r2SCAN+rVV10 run on CaYSeS (space group R3m), +3.6% shear strain between [0001] and [1-100] finished: density of states within about 0.2 eV of the Fermi level = 0.344 states/eV per atom, mean Fermi velocity = 6.349 10⁵ m/s, energy relative to the unstrained cell = 6.201 meV/atom, shear stress = 2.422 GPa
LDA run on Te1 Zn1 (space group P6_422, hexagonal), +2.4% biaxial strain parallel to (11-20) (remark: without LO-TO splitting) finished: top optical phonon = 193 cm⁻¹ [measured: unstrained Te1 Zn1 (zinc blende, F-43m): highest zone-centre phonon 177 cm⁻¹ (single crystal, 300 K, off-resonance Raman)]
LDA run on Ge1 Mn2 (space group P6_3/mmc, hexagonal), +1.5% [0001]/[11-20] shear strain finished: density of states within about 0.2 eV of the Fermi level = 1.114 states/eV per atom, spin polarisation near the Fermi level = -24.16 %, largest spin moment on one atom = 2.391 μB
PET-MAD-S 1.6 (machine-learned potential) run on Pb2Ag2SeTeF2 (space group P4mm) finished: volume = 21.6 Å³ per atom
MACE-MPA-0 (machine-learned potential) run on CaCuRuSi2 (space group I-4m2) finished: bulk modulus = 107 GPa
PBEsol run on Ba4 Bi5 Zn1 (space group C2/m, monoclinic) finished: transverse speed of sound in a polycrystal = 1.354 km/s, elastic Debye temperature = 136.5 K
LMBJ run on Ba2 Mg1 S3 (space group P-3m1, trigonal) finished: mean electron mass = 0.54 electron masses
HSE06 run on Co1 In2 Sr1 (space group Cmcm, orthorhombic) finished: calculated band gap = 0.00 eV
PBEsol+U run on chalcopyrite ZnSiN2 finished: bulk modulus = 212 GPa
HSE06 run on SrPt2ZnAl (space group I-4m2) finished: bulk modulus = 94 GPa
M06-HF run on wurtzite MgTe, +4.5% [11-20]/[0001] shear strain finished: calculated smallest direct gap = 7.422 eV [measured: unstrained MgTe (β, wurtzite, P63mc): band gap 3.49 eV (direct)]
rev-vdW-DF2 run on ZnSnPAs (space group I212121) (remark: doubtful: the gap is so narrow that the bands may be inverted) finished: mean electron mass = 0.02 electron masses
MACE-MPA-0 (machine-learned potential) run on Bi2SeO6 (space group Ccce) finished: bulk modulus = 135 GPa
SevenNet-l3i5 (machine-learned potential) run on Pb2 Sn2 Te5 Zn1 (space group Imm2, orthorhombic) (remark: without LO-TO splitting) finished: top optical phonon = 124 cm⁻¹
rVV10 run on Cu1 Ga3 Ge2 Mg3 (space group P-62m, hexagonal) finished: energy of formation = -0.09 eV per atom
HSE12 run on Li1 N1 Pd1 Sr2 (space group P4/mmm, tetragonal) (remark: doubtful) finished: calculated smallest direct gap = 0.957 eV
r2SCAN run on Au3Ge (space group Pm-3m) (remark: doubtful) finished: mean Fermi velocity = 9.846 10⁵ m/s
r2SCAN run on As2 Ba1 Mg1 Sr1 (space group Cmc2_1, orthorhombic) finished: lowest optical phonon at the zone centre (negative if imaginary) = 62.76 cm⁻¹, mean electronic relative permittivity = 7.726, long-wavelength refractive index (mean over directions) = 2.780
r2SCAN+D3(BJ) run on ScAl2Ga2N5 (space group R3m) finished: volume = 11.5 Å³ per atom
MS-PBEl run on BaScP (space group P4/nmm) finished: calculated band gap = 0.00 eV
HSE06 run on Ag1 Au1 (space group P-6m2, hexagonal) finished: density of states within about 0.2 eV of the Fermi level = 0.202 states/eV per atom, mean Fermi velocity = 14.36 10⁵ m/s
r2SCAN run on Ba2 Er1 O6 Ta1 (space group Fm-3m, cubic) finished: calculated band gap = 0.00 eV
DD-RSH-CAM run on rhombohedral WS2, -0.8% [1-100] uniaxial strain finished: calculated smallest direct gap = 2.544 eV [measured: unstrained WS2 (3R, R3m): smallest direct gap 2.06 eV (77 K, A exciton transition energy, exciton binding not added)]
HSEsol run on Cu1 Ga1 Mg1 Pd1 (space group F-43m, cubic), with the lattice vectors of MgPdCuSi finished: density of states within about 0.2 eV of the Fermi level = 0.237 states/eV per atom, mean Fermi velocity = 13.50 10⁵ m/s